Calculated properties

Calculations on Au2Co2TeO6 (space group C2/m) (+4.5% biaxial strain in the (010) plane) with DFT-PBEsol yield a volume of 14.2 Å³/atom.

With MACE-MPA-0 (machine-learned potential), we obtain for Pd5Ag2As (space group I4/mmm, #139) (-1.5% isotropic strain within the (110) plane) (remark: doubtful: it relaxed to a cell whose proportions differ from the given one's by over 8%) a volume of 15.9 Å³/atom.

With DFT-HSE06, we obtain for 2H-indium arsenide ([0001] axis strained uniaxially by +2%) a calculated band gap of 0.33 eV. When InAs (wurtzite, P63mc) is measured, the band gap is 0.44 eV (nanostructure, 300 K, polarized photocurrent spectroscopy).

With vdW-DF2, we obtain for Sn3HfO8 (space group C222) (on the lattice of Sn3GeO8) a calculated smallest direct gap of 1.697 eV.

Calculations on K2LiRhF6 (space group Fm-3m, #225) with DFT-r2SCAN yield a median energy of the optical transitions of 12.52 eV.

Calculations on Pb5HgSe6 (space group C2/m) with DFT-HSE06 yield a calculated band gap of 0.68 eV.

Calculations on In6N2P3As (space group P3m1, #156) with DFT-HSE06 yield a calculated band gap of 0.00 eV.

With vdW-DF-cx, we obtain for Pt3Ni (space group P63/mmc) (at 8 GPa) a net magnetic moment of 0.23 μB/atom.

With r²SCAN+rVV10, we obtain for SnW2O8 (space group P-3m1) (remark: doubtful: it includes the strain energy of another functional's geometry) a formation energy of -2.10 eV/atom.

With DFT-PBEsol, we obtain for Y3InN2 (space group P63/mmc) (at 12 GPa) a volume of 16.8 Å³/atom.

Calculations on Pb3Hg2S4Te (space group Imm2) with DFT-PBEsol (remark: doubtful: it relaxed to a cell whose proportions differ from the given one's by over 8%) yield a hole mass (harmonic mean over directions) of 1.571 m_e.

Calculations on InAlO3 (space group R3c, #161) with DFT-HSE06 yield a mean electron effective mass of 0.31 m_e.

With HSE06+D3, we obtain for HP1-silicon disulfide ([001] axis strained uniaxially by -1.2%) a longest distance from Si to its first shell of neighbours of 2.131 Å and a mean transverse strain of 0.326 %.

Calculations on C7H16F3NO3S (space group P-1, #2) (pressurized to 0.5 GPa) with HSE06+D3 yield a mean electron effective mass of 1.09 m_e.

With DFT-r2SCAN, we obtain for ZnY2GeN4 (space group I-42m, #121) a volume of 14.8 Å³/atom.

Calculations on a freestanding sheet of ordered InTe0.5Se0.5 with rSCAN (remark: doubtful) yield an ionization energy of 6.02 eV.

With DFT-HSE06, we obtain for Cu2MnGeS4 (space group I-42m) (+1% biaxial strain in the (001) plane) a calculated band gap of 1.65 eV. When unstrained Cu2MnGeS4 (orthorhombic wurtz-stannite, Pmn21) is measured, the band gap is 2.21 eV (powder, diffuse reflectance UV-vis-NIR).

With MACE-MPA-0+D3(BJ) (machine-learned potential), we obtain for KAlSe2 (space group I-42d, #122) (pressurized to 4 GPa) a volume of 24.7 Å³/atom.

With DFT-PBEsol, we obtain for Ru3Pt2PdNi6 (space group Pmm2, #25) a density of states within about 0.4 eV of the Fermi level of 1.683 states/eV per atom.

With DFT-PBEsol, we obtain for AgAlGeO4 (space group C2) a formation energy of -1.81 eV/atom.

Calculations on CrIr2 (space group C2/m, #12) with r²SCAN+rVV10 (remark: doubtful: it includes the strain energy of another functional's geometry) yield a formation energy of -0.09 eV/atom.

With DFT-PBEsol, we obtain for CrV2MoN4 (space group P-3m1, #164) (P-3m1 site ordering, fraction of unlike pairs = 18%) a density of states within about 0.4 eV of the Fermi level of 0.384 states/eV per atom and an energy relative to the P3m1 order with 9% unlike pairs of -36.64 meV/atom.

With B3PW91, we obtain for Sn2ZnO3 (space group P2_1/m, #11) a calculated band gap of 1.74 eV.

Calculations on LuAlH6 (space group R-3m, #166) (pressurized to 8 GPa) with rev-vdW-DF2 yield a calculated band gap of 2.23 eV.

Calculations on C2H7N3O2 (space group P-1) (-1.2% biaxial strain in the (010) plane) with rVV10 yield an energy relative to the unstrained cell of 0.247 meV/atom and a mean in-plane stress, positive in tension of -0.455 GPa.

With DFT-r2SCAN, we obtain for CeLi2In (space group P4/mmm, #123) a lattice constant a of 3.028 Å, a lattice constant c of 9.178 Å, a density of 5.306 g/cm³, a mean distance to the nearest neighbour of 2.912 Å, a shortest distance from In to its first shell of neighbours of 2.874 Å and a longest distance from In to its first shell of neighbours of 3.028 Å.

Calculations on L10 CoPt (space group P4/mmm, #123) ([001] axis strained uniaxially by +0.5%) with PET-OMat-S (machine-learned potential) yield an energy relative to the unstrained cell of 0.182 meV/atom and a uniaxial stress, positive in tension of 0.875 GPa.

With r²SCAN+rVV10, we obtain for ordered InP0.5Sb0.5 (space group Pmc2_1, #26) (remark: doubtful: it includes the strain energy of another functional's geometry) a formation energy of -0.23 eV/atom.

Calculations on KScSSe (space group R3m) with MACE-MPA-0 (machine-learned potential) yield an elastic constant C44 of 25.66 GPa, a Poisson's ratio (Hill average) of 0.236, a longitudinal speed of sound in a polycrystal of 4.908 km/s, a transverse speed of sound in a polycrystal of 2.884 km/s and an elastic Debye temperature of 325.9 K.

Calculations on Sc6TeO12 (space group R-3, #148) (pressurized to 12 GPa) with GLLB-SC yield a calculated band gap of 6.58 eV.

With DFT-HSE06, we obtain for Hf3Ta4TiSi4 (space group Amm2, #38) (-2% isotropic strain within the (001) plane) a calculated band gap of 0.00 eV.

With DFT-PBEsol, we obtain for Cr2WCo5 (space group Cmmm) a formation energy of 0.05 eV/atom.